DFT results

[HSE] ZrSSe, sheet, +3% biaxial strain in its plane: calculated band gap = 1.75 eV
[SCAN] glaserite-type K₃NaO₈Se₂, uniaxially strained by -1.5% along [11̄00]: calculated band gap = 4.52 eV
[GFN1-xTB (tight binding)] ZrSi2N4 in I-42d: calculated band gap = 1.21 eV
[HSE06@PBE] BiNaO₃ in No. 148, at the lattice parameters of NaNbO₃: calculated band gap = 3.12 eV; vs experiment: unstrained BiNaO3 (R-3): band gap 2.62 eV
[GLLB-SC] AlGaIn₂N₄ in No. 82, (001) biaxial strain, ε = +3%: calculated band gap = 1.70 eV
[HSE06@PBE] Ga3AlN4 in Cm, -1% biaxial strain in the (010) plane: calculated band gap = 3.60 eV; vs experiment: Al0.25Ga0.75N (alloy): optical gap 4.2 eV (film, nanostructure, 10 K, approximate absorption edge, waveguide layer in GaN quantum dot heterostructure, photoluminescence excitation)
[revPBE] FeO₂Zn in No. 12, at the lattice parameters of FeNiO₂: calculated band gap = 0.00 eV
[GGA-PBE] PtRuGeSi in Pm: calculated band gap = 0.00 eV
[optB88-vdW] CoCu in P-6m2: calculated band gap = 0.00 eV
[HSE06@PBE] MgZnO2 in Ima2, +2.25% uniaxial strain along [010]: calculated band gap = 3.53 eV; vs experiment: Mg0.5Zn0.5O (alloy): band gap 4.5 eV (film, metastable solid solution)
[HSE06+D3(BJ)] GeSSe₇Sn₃, 2D sheet, +2% equibiaxial in-plane strain: calculated band gap = 1.27 eV
[GGA-PBE] InN₄Sc₃ in No. 166, uniaxially strained by +0.75% along [11̄00]: calculated band gap = 0.69 eV
[AM05] Ge₃LaRh in No. 107, (110) biaxial strain, ε = +2.4%: calculated band gap = 0.00 eV; vs experiment: unstrained Ge3LaRh (I4mm): band gap 0 eV (a metal, no gap)
[r²SCAN] BaCaO₆Ti₂ in No. 99, at the lattice parameters of BaSrTi₂O₆: calculated band gap = 2.12 eV
[HSE03] tetragonal BaTiO3 in P4mm, -1.2% biaxial strain in the (001) plane: calculated band gap = 3.01 eV; vs experiment: unstrained BaTiO3 (perovskite, P4mm): band gap 3.3 eV (approximate)
[r²SCAN] Cd₂SSe in No. 8, (100) biaxial strain, ε = +1%: calculated band gap = 1.17 eV
[HSEsol] hexagonal GaN: calculated band gap = 3.19 eV; vs experiment: band gap 3.36 eV (hexagonal, 300 K)
[PBE+D3(BJ)] GeO₈Si₂Sn in No. 5, uniaxially strained by -0.8% along [100]: calculated band gap = 2.87 eV
[HSE] CGe₂Sn in No. 187: calculated band gap = 0.00 eV
[GGA-PBE] CaFeNbO₆Sr in No. 216, at 20 GPa: calculated band gap = 0.00 eV
[HSE06@PBE] CCa₄I₂S in No. 12: calculated band gap = 1.76 eV
[HSE06@PBE] Na₂O₄W in No. 227: calculated band gap = 6.49 eV
[HSE06@PBE] Cl₃CsGe in No. 221, at the lattice parameters of CsGeBr₃: calculated band gap = 2.18 eV
[GFN1-xTB (tight binding)] Mo₃S₈W in No. 187, (0001) biaxial strain, ε = -0.5% (remark: doubtful: it relaxed to a cell whose proportions differ from the given one's by over 8%): calculated band gap = 0.78 eV
[HSE] Cd₃O₈Sn₅ in No. 8, at the lattice parameters of Sn₅Ge₃O₈: calculated band gap = 0.00 eV
[HSE] Pb₄S₅Sn in No. 139, at 2 GPa: calculated band gap = 0.33 eV; vs experiment: Pb0.8Sn0.2S (alloy, Pnma) at ambient pressure: band gap 1.22 eV (295 K, diffuse reflectance)
[HSE06@PBE] Al5BP6 in Cm: calculated band gap = 1.94 eV
[GW (G₀W₀@PBE)] Al₂SSe in No. 31, uniaxial [001] strain of +1%, laterally clamped: calculated band gap = 2.67 eV
[B3PW91] CdP₂Sn chalcopyrite: calculated band gap = 1.55 eV; vs experiment: band gap 1.17 eV (chalcopyrite, 298 K, direct)
[DFT-LDA] Nb3CP2 in P-3m1: calculated band gap = 0.00 eV
[PBEsol+D3(BJ)] BrCsI₂Sn perovskite in No. 123 (remark: doubtful: the gap is so narrow that the bands may be crossed or inverted): calculated band gap = 0.09 eV; vs experiment: BrCsI2Sn (phase not stated): optical gap 1.37 eV (Tauc plot)
[r²SCAN] Ba2TaZrO6 in P4/mmm, at 5 GPa: calculated band gap = 0.00 eV